Q: What does a learned potential, at 300 K with vibrations, on a structure that the potential relaxed and DFT didn't give for TbScNi2 (Fm-3m)?
A: The V(300 K) from an ML potential including phonons is 17.56 Å^3/atom.

Q: What does a learned potential, at 300 K with vibrations, on a structure that the potential relaxed and DFT didn't give for the La-Ru-Ir-Ga compound LaRu₄Ir₄Ga₈ (I4/mmm)?
A: The V(300 K) from an ML potential including phonons is 15.31 Å^3/atom.

Task: estimate the a learned potential, at 300 K with vibrations, on a structure that the potential relaxed and DFT didn't result for Zr₃Nb₂Si₃C (P6₃/mcm).
Answer: V(300 K) from an ML potential including phonons 15.91 Å^3/atom

Q: What does a learned potential, at 300 K with vibrations, on a structure that the potential relaxed and DFT didn't give for RbK4AgSb2 (R-3m)?
A: The V(300 K) from an ML potential including phonons is 37.70 Å^3/atom.

Task: estimate the a learned potential, at 300 K with vibrations, on a structure that the potential relaxed and DFT didn't result for the Ho-Hg compound HoHg (Pm3̄m).
Answer: V(300 K) from an ML potential including phonons 24.51 Å^3/atom
Measurements on it find a volume of 24.51 Å³/atom (diffraction).

Task: estimate the a learned potential, at 300 K with vibrations, on a structure that the potential relaxed and DFT didn't result for Be2C (Fm-3m).
Answer: V(300 K) from an ML potential including phonons 6.81 Å^3/atom
As measured, it has a volume of 6.77 Å³/atom (diffraction).

Q: What does a learned potential, at 300 K with vibrations, on a structure that the potential relaxed and DFT didn't give for ErMgGa3 (Imma)?
A: The V(300 K) from an ML potential including phonons is 19.36 Å^3/atom.

Task: estimate the a learned potential, at 300 K with vibrations, on a structure that the potential relaxed and DFT didn't result for the Dy-Hg-Sn compound Dy₃Hg₃Sn₂ (Cmcm).
Answer: V(300 K) from an ML potential including phonons 24.66 Å^3/atom

Q: What does a learned potential, at 300 K with vibrations, on a structure that the potential relaxed and DFT didn't give for skutterudite LaOs₄P₁₂?
A: The V(300 K) from an ML potential including phonons is 15.59 Å^3/atom.

Task: estimate the a learned potential, at 300 K with vibrations, on a structure that the potential relaxed and DFT didn't result for the lanthanum palladium germanide La₂Pd₃Ge₄ (Cmcm).
Answer: V(300 K) from an ML potential including phonons 19.92 Å^3/atom

Q: What does a learned potential, at 300 K with vibrations, on a structure that the potential relaxed and DFT didn't give for Sr2Pd3Ge4 (Cmcm)?
A: The V(300 K) from an ML potential including phonons is 20.46 Å^3/atom.

Q: What does a learned potential, at 300 K with vibrations, on a structure that the potential relaxed and DFT didn't give for the Pr-Pd-Hg-Tl compound PrPd₂Hg₄Tl₃ (I4̄m2)?
A: The V(300 K) from an ML potential including phonons is 23.42 Å^3/atom.